Compound; Space group; experiment; Method; Result
K6GeBr8; R-3, rhombohedral; -; r2SCAN+rVV10; calculated least direct gap 4.00 eV
delafossite copper scandium oxide; R-3m, rhombohedral; optical gap = 3.88 eV (3-layer polytype, powder, UV-vis absorption spectra); HSE06; "calculated least direct gap 3.65 eV; calculated band gap with spin-orbit coupling 3.58 eV"
TiKPSe5; C2/m, monoclinic; -; HSE06; "calculated least direct gap 1.76 eV; calculated band gap with spin-orbit coupling 1.63 eV"
TaIn3O7; P-1, triclinic; -; GW (G0W0@r2SCAN); "calculated least direct gap 3.31 eV; quasiparticle weight at valence top 0.75; quasiparticle weight at conduction bottom 0.82; calculated band gap with spin-orbit coupling 3.24 eV; calculated least direct gap with spin-orbit coupling 3.30 eV"
ferroelectric caesium dihydrogen phosphate; -; -; HSE06; "calculated least direct gap 7.16 eV; calculated band gap with spin-orbit coupling 7.07 eV"
MgPbTeO6; P-31c, trigonal; -; HSE06; "calculated least direct gap 1.82 eV; calculated band gap with spin-orbit coupling 1.70 eV; calculated least direct gap with spin-orbit coupling 1.85 eV"
NiLi4SeO6; C2, monoclinic; -; HSE06; calculated least direct gap 3.96 eV
Ag2S2O7 (silver(I) disulfate); P-1, triclinic; -; GW (G0W0@r2SCAN); "calculated least direct gap 5.68 eV; quasiparticle weight at valence top 0.80; quasiparticle weight at conduction bottom 0.85; calculated band gap with spin-orbit coupling 5.36 eV; calculated least direct gap with spin-orbit coupling 5.61 eV"
Ti2ZnPbO6; C2/c, monoclinic; -; HSE06; "calculated least direct gap 4.09 eV; calculated band gap with spin-orbit coupling 3.83 eV; calculated least direct gap with spin-orbit coupling 3.93 eV"
PaCa2Li3S6; C2/m, monoclinic; -; r2SCAN; "calculated least direct gap 2.37 eV; calculated band gap with spin-orbit coupling 2.27 eV"
C20H17F5N2O2; P1, triclinic; -; HSE06; "calculated least direct gap 5.34 eV; calculated band gap with spin-orbit coupling 5.32 eV"
SrPdP2O8; P-3, trigonal; -; HSE06; "calculated least direct gap 3.43 eV; calculated band gap with spin-orbit coupling 3.30 eV"